Calculated properties

formula	symmetry	system	theory	remark	result	measured
Fe3CoPd4Ni4	Pmm2, no. 25	-0.8% biaxial strain in the (001) plane	DFT (PBEsol)	-	a 3.594 Å; cell parameter along the b axis 3.603 Å; lattice constant c 11.19 Å; mass density 10.17 g/cc; average nearest-neighbor distance 2.543 Å; shortest center-to-vertex distance in the Co coordination polyhedron 2.544 Å	-
Sc3GaAlN5	Cm, no. 8	on the lattice of In3GaAlN5	DFT (PBEsol)	-	average nearest-neighbor distance 2.117 Å; ⟨d⟩ from the Sc site to its 5 NNs 2.224 Å	-
wurtzite cadmium(II) selenide	-	+2% uniaxial strain along [0001]	DFT (PBE)	-	atomic volume 30 Å³ per atom	unstrained CdSe (P63mc): volume = 28.05 Å³/atom (diffraction)
WSe2	-	sheet	optB86b-vdW	-	calculated energy band gap 1.6 eV	-
FeCo3Ni3Ge	P4mm, no. 99	-1.2% uniaxial strain along [100]	PET-OMat-S (machine-learned potential)	-	E_strain 0.618 meV atom⁻¹; uniaxial stress (tension positive) -1.464 GPa	-
Li2MnCoP2	P-4m2	-0.5% biaxial strain in the (001) plane	DFT (PBEsol)	-	electronic density of states near the Fermi level (within about 0.2 eV) 0.549 states/eV per atom; E_strain 0.465 meV atom⁻¹; average in-plane normal stress (+ tensile, − compressive) -1.030 GPa	-
SnGe9	Imm2, no. 44	-	AM05	doubtful: it includes the strain energy of another functional's geometry	formation energy per atom 0.0 eV atom⁻¹	-
Mn2NiAuSb2	R3m, no. 160	-	revPBE	-	magnetic moment per atom 1.5 μB/atom	-
Ga4AlP5	Imm2, no. 44	-2.4% biaxial strain in the (001) plane	HSE06@PBE	-	calculated energy band gap 2.0 eV	-
TiSi7C8	P3m1, no. 156	-4.5% biaxial strain in the (0001) plane, other dimensions held	GFN1-xTB (tight binding)	-	E_strain 79.50 meV atom⁻¹; average in-plane normal stress (+ tensile, − compressive) -27.48 GPa	-
Cu3Pt	Pm-3m	-	DFT (PBE)	-	electronic density of states near the Fermi level (within about 0.2 eV) 0.435 states/eV per atom	-
MnFe2Pt4Ni5	Pmm2, no. 25	+3% uniaxial strain along [100], other dimensions held	DFT (PBEsol)	-	magnetic moment per atom 1.2 μB/atom	-
BaScIr6Si4	P6/mmm	at 3 GPa	DFT (PBEsol)	-	a 5.552 Å; lattice constant c 7.283 Å; mass density 12.37 g/cc; average nearest-neighbor distance 2.537 Å; shortest center-to-vertex distance in the Sc coordination polyhedron 3.205 Å; maximum first-shell Sc–neighbour separation r_max 3.641 Å	-
SmYO2F2	R3m, no. 160	-	DFT (PBEsol)	-	atomic volume 13 Å³ per atom	-
Hg2SeTe	P3m1, no. 156	-	DFT (LDA)	-	lowest zone-center optical phonon frequency (negative if imaginary) 18.13 cm^-1	-
Zr2PtSe6	-	two-dimensional crystal, on the lattice of HfZr2Se6	hybrid DFT (HSE06)	-	calculated energy band gap 1.5 eV	-
InGaSe2	P-6m2, no. 187	+1.6% biaxial strain in the (0001) plane, other dimensions held	r²SCAN+D3(BJ)	-	electron effective mass 0.12 m_0	-
Nb2CSi	R-3m, no. 166	-	PET-MAD-S 1.6 (machine-learned potential)	-	lowest zone-center optical phonon frequency (negative if imaginary) 178.9 cm^-1	-
Ru2Cu3Al5	P4/mmm, no. 123	-	DFT (PBE)	doubtful: the k-mesh, or the interpolation on it, may be too coarse	electronic density of states near the Fermi level (within about 0.2 eV) 0.246 states/eV per atom	-
CuNi3O2F6	P2_1/c, no. 14	-	PBE+U	-	formation energy per atom -1.7 eV atom⁻¹	-
Rb2CrI6O18	P-1, no. 2	-	PBE+U	-	formation energy per atom -1.2 eV atom⁻¹	-
Lu2CoTiO6	Fm-3m	-	PET-OMat-S (machine-learned potential)	-	lowest zone-center optical phonon frequency (negative if imaginary) -352.2 cm^-1	-
Pb2SnTiO6	Amm2, no. 38	-	SevenNet-l3i5 (machine-learned potential)	-	G_Hill 28.50 GPa; VRH Young's modulus 74.16 GPa; ν (Hill average) 0.301; isotropic aggregate VP 3.656 km/s; aggregate shear-wave velocity VS 1.951 km/s; Debye temperature ΘD from the average sound velocity 263.0 K	-
LaPb2TaO6	R-3, no. 148	-	DFT (PBEsol)	doubtful: it includes the strain energy of another functional's geometry	formation energy per atom -2.4 eV atom⁻¹	-
ZrSSe	-	two-dimensional crystal, on the lattice of TiSSe	hybrid DFT (HSE06)	-	calculated energy band gap 0.0 eV	-
anti-Ruddlesden-Popper Ca4Sb2O	I4/mmm, no. 139	-	DFT (PBEsol)	-	a 4.649 Å; lattice constant c 16.14 Å; mass density 3.997 g/cc; average nearest-neighbor distance 2.658 Å; shortest center-to-vertex distance in the Sb coordination polyhedron 3.157 Å; maximum first-shell Sb–neighbour separation r_max 3.313 Å	a = 4.677, c = 16.342 Å (diffraction)
In3GaAsSb3	Cm, no. 8	-	DFT (PBEsol)	-	atomic volume 31 Å³ per atom	-
TiPt4Te6Se4	P3m1	+2.4% biaxial strain in the (0001) plane	rev-vdW-DF2	doubtful	electronic density of states near the Fermi level (within about 0.4 eV) 0.400 states/eV per atom	-
MgSnCSe	R3m, no. 160	-0.8% uniaxial strain along [11-20]	MACE-MPA-0 (machine-learned potential)	-	lowest zone-center optical phonon frequency (negative if imaginary) 89.87 cm^-1	-
aleksite (PbBi2S2Te2)	-	-	rVV10	-	formation energy per atom -0.4 eV atom⁻¹	-
B2 MgAu	Pm-3m	at 8 GPa	DFT (PBEsol)	-	electronic density of states near the Fermi level (within about 0.2 eV) 0.255 states/eV per atom; ⟨vF⟩ 13.18 10⁵ m/s; temperature of fusion (T_fus) 1875 K	MgAu (Pm-3m) at ambient pressure: melting point = 1150 °C (thermal analysis)
HfSnS4	P3m1, no. 156	+2.25% shear strain between [1-100] and [11-20]	GLLB-SC	doubtful	hole effective mass (harmonic mean over directions) 0.472 m_0	-